DFT results

* Ir2B3 in C2/m, (100) surface, 20.9 Å film: r2SCAN DOS near EF (about ±0.2 eV) 0.259 states/eV per atom
* La2TeI2 in R-3m: revPBE+D3(BJ) DOS near EF (about ±0.2 eV) 0.476 states/eV per atom
* monoclinic Fe5 Mn1 in C2/m, monoclinic: PBEsol volume 10.8 Å³ per atom
* rhombohedral Al1 O6 Sc1 Y2 in R-3, rhombohedral: LDA (remark: doubtful: it includes the strain energy of another functional's geometry) ΔHf -3.77 eV atom⁻¹
* trigonal Te, Bi_Te, 1 out of 27: r²SCAN+D3(BJ) calculated energy separation between the highest filled and lowest empty states 0.000 eV
* tetragonal Mo1 O3 in P4/nmm, tetragonal: PBEsol+U volume 13.9 Å³ per atom [lab value: Mo1 O3 (Pnma): volume 12.69 Å³/atom (diffraction)]
* monoclinic Cd2 Hg3 Te6 Zn1(010) surface in Cm, monoclinic, 20.2 Å thick film: WC EA 4.07 eV
* orthorhombic Mo1 W1(010) surface in Cmmm, orthorhombic, 11.2 Å thick film: PET-OMAD-S (machine-learned potential) specific surface energy 3.25 J m⁻²
* Sn2CGe in R3m, (11-20) surface, 6.0 Å film: PBE mean nearest-neighbor separation 2.213 Å, height difference between the highest and lowest nuclei in the film 5.101 Å, shortest interatomic distance 1.414 Å
* orthorhombic Al1 Ga2 In1 Sb4 in Pmm2, orthorhombic, -1.6% biaxial strain in the (001) plane, {001} in the parent tetragonal cell: PBEsol cell parameter a 4.333 Å, lattice constant b 4.337 Å, c 12.62 Å
* trigonal Ca1 Ga1 Ge1 H1(11-20) surface in P3m1, trigonal, 4.2 Å thick film: LAK (remark: doubtful: it includes the strain energy of another functional's geometry) specific surface energy 0.72 J m⁻²
* orthorhombic Ag2 Na2 O1 Te1(100) surface in Cmm2, orthorhombic, 16.3 Å thick film: PBE+D3(BJ) ionisation energy 4.24 eV